According to DD-RSH-CAM, LiVO₃ (space group P2₁) has a computed energy band gap of 5.6 eV. When LiVO3 (C2/c) is measured, the band gap is 3.1 eV (powder, 295 K, diffuse reflectance). According to TASK, Cs₂Sn₂O₃ (space group R3̄m) has a computed energy band gap of 2.3 eV. At the r2SCAN level, Y₃C₂ (space group P3̄m1) shows a computed energy band gap of 0.0 eV. At the r2SCAN level, Ni₃ZnC (space group Pm3̄m) shows a computed energy band gap of 0.0 eV. According to HSE06, SnGe2Te3 (space group Cm) has a computed energy band gap of 0.7 eV. According to HSE06, Y2Cr3O12 (space group C222) has a computed energy band gap of 3.6 eV. According to r2SCAN, Dy12Pb4B3C (space group Im-3m) (remark: 4f levels left out) has a computed energy band gap of 0.0 eV. At the vdW-DF3-opt2 level, La₂AsBr₂ (space group R3̄m) shows a computed energy band gap of 0.0 eV. According to r2SCAN, Be12BC5 (space group P4/nmm) has a computed energy band gap of 0.0 eV. According to r2SCAN, Al₃O₃(PO₄) (space group P31m) has a computed energy band gap of 6.0 eV. At the r2SCAN level, BeSiB₂O₆ (space group Fdd2) shows a computed energy band gap of 7.2 eV. According to r2SCAN+rVV10, CdTe₄ (space group P4₂/m) has a computed energy band gap of 0.1 eV.